{"compound": "HfZrTi2O8", "space_group": "Pmmm", "system": "+2% biaxial strain in the (001) plane", "method": "HSEsol", "theoretical energy gap [eV]": 3.20}
{"compound": "ZrO2", "space_group": "Pbcn", "method": "PBE0", "theoretical energy gap [eV]": 6.75, "lab value": "ZrO2 (P21/c): band gap 5.5 eV"}
{"compound": "ScCuSTe", "space_group": "Pmm2", "system": "uniaxial strain ∥ [001]: -1%", "method": "hybrid DFT (HSE06)", "remark": "doubtful: the gap is so narrow that the bands may be crossed or inverted", "theoretical energy gap [eV]": 0.14}
{"compound": "HfNbNi2", "space_group": "P4/mmm", "system": "external pressure of 6 GPa", "method": "DFT (PBEsol)", "theoretical energy gap [eV]": 0.00}
{"compound": "Mo3P", "space_group": "I-42m", "system": "uniaxial strain ∥ [100]: -1.6%", "method": "DFT (PBE)", "theoretical energy gap [eV]": 0.00, "lab value": "unstrained Mo3P (I-42m): band gap 0 eV (a metal, no gap)"}
{"compound": "TiW", "space_group": "Cmmm", "system": "(010)-plane biaxial strain: +3%", "method": "vdW-DF-cx", "theoretical energy gap [eV]": 0.00}
{"compound": "WC-type MoN", "system": "under biaxial strain of -3% in the (10-10) plane, other dimensions fixed", "method": "DFT (PBEsol)", "theoretical energy gap [eV]": 0.00, "lab value": "unstrained MoN (hexagonal, ordered, P63mc): band gap 0 eV (a metal, no gap)"}
{"compound": "Cu2GaScO4", "space_group": "P-3m1", "method": "PBE+U", "theoretical energy gap [eV]": 1.26}
{"compound": "MgFeGe", "space_group": "P-62m", "method": "PW91", "theoretical energy gap [eV]": 0.00}
{"compound": "CoRh2O4", "space_group": "Fd-3m", "system": "external pressure of 2 GPa", "method": "RPBE+U", "remark": "doubtful: the k-points may have missed a band edge, or a crossing of bands", "theoretical energy gap [eV]": 0.99}
{"compound": "antiperovskite Ca3NSb", "method": "GLLB-SC", "theoretical energy gap [eV]": 1.64}
{"compound": "HfSn3O6", "space_group": "P4/mmm", "method": "DFT (r2SCAN)", "theoretical energy gap [eV]": 2.19}
{"compound": "cubic perovskite PbTiO3", "method": "GW (G₀W₀@LDA)", "theoretical energy gap [eV]": 2.81}
{"compound": "GaB2N2P", "space_group": "P3m1", "system": "external pressure of 5 GPa", "method": "HSE06@PBE", "theoretical energy gap [eV]": 1.31}
{"compound": "Ga2Al2AsSb3", "space_group": "R3m", "system": "-2.25% strain along [0001], no Poisson relaxation", "method": "B3LYP", "theoretical energy gap [eV]": 1.36}
{"compound": "Ni3Ag2CuSn2", "space_group": "Pm", "system": "under biaxial strain of +1.5% in the (010) plane, other dimensions fixed", "method": "DFT (PBEsol)", "theoretical energy gap [eV]": 0.00}
{"compound": "α-quartz SiO2", "method": "HSE06@PBE", "theoretical energy gap [eV]": 7.54, "lab value": "band gap 8.9 eV (hexagonal, direct)"}
{"compound": "NdBO3", "space_group": "Pnma", "system": "at 3 GPa", "method": "DFT (PBEsol)", "remark": "doubtful", "theoretical energy gap [eV]": 0.24}
{"compound": "PbCl2", "space_group": "Fm-3m", "system": "uniaxial strain ∥ [110]: -1.5%", "method": "hybrid DFT (HSE06)", "theoretical energy gap [eV]": 4.34, "lab value": "unstrained PbCl2 (orthorhombic, Pnma): band gap 4.88 eV (298 K)"}
{"compound": "Ba2BiTaO6", "space_group": "Pmm2", "system": "in the Pb2BiTaO6 lattice", "method": "PBE0@PBE", "theoretical energy gap [eV]": 3.42, "lab value": "Ba2BiTaO6 (R-3): band gap 3.2 eV (film, 40 nm, optical absorption)"}
{"compound": "Zn8S5Se3", "space_group": "P3m1", "system": "uniaxial strain ∥ [1-100]: +2%", "method": "HSE06@PBE", "theoretical energy gap [eV]": 2.41}
{"compound": "In2AlAs3", "space_group": "I-4m2", "method": "GLLB-SC", "theoretical energy gap [eV]": 0.66}
{"compound": "Zn8S7Se", "space_group": "Fmm2", "method": "DFT (LDA)", "theoretical energy gap [eV]": 0.00}
{"compound": "CuPt-ordered In2PAs", "space_group": "R3m", "system": "+2% biaxial strain in the (0001) plane", "method": "DFT (r2SCAN)", "theoretical energy gap [eV]": 0.37}
{"compound": "Pt2NiCuAl5", "space_group": "P3m1", "system": "+1.5% uniaxial strain along [0001]", "method": "DFT (PBE)", "theoretical energy gap [eV]": 0.00}
{"compound": "InGa6AlN8", "space_group": "Pm", "method": "HSE06@PBE", "theoretical energy gap [eV]": 2.72}
{"compound": "InGa4PAs4", "space_group": "Cm", "method": "HSE06@PBE", "theoretical energy gap [eV]": 0.81}
{"compound": "TiHfCN", "space_group": "P4/mmm", "system": "+1.5% biaxial strain in the (001) plane", "method": "DFT (PBEsol)", "theoretical energy gap [eV]": 0.00}
{"compound": "NbVCSn", "space_group": "Pmm2", "system": "external pressure of 10 GPa", "method": "DFT (PBEsol)", "theoretical energy gap [eV]": 0.00}
{"compound": "GeZn2PSb", "space_group": "P4mm", "system": "external pressure of 1.5 GPa", "method": "DFT (PBEsol)", "theoretical energy gap [eV]": 0.00}
{"compound": "NbW2S5Se", "system": "2D sheet, uniaxial Δa/a_0 = +1.5%, with a the shortest lattice vector", "method": "DFT (PBEsol)", "theoretical energy gap [eV]": 0.00}
{"compound": "MgCd2ZnO4", "space_group": "P3m1", "system": "(10-10)-plane biaxial strain: +2.4%", "method": "PBE+rVV10L", "remark": "doubtful: the gap is so narrow that the bands may be crossed or inverted", "theoretical energy gap [eV]": 0.05}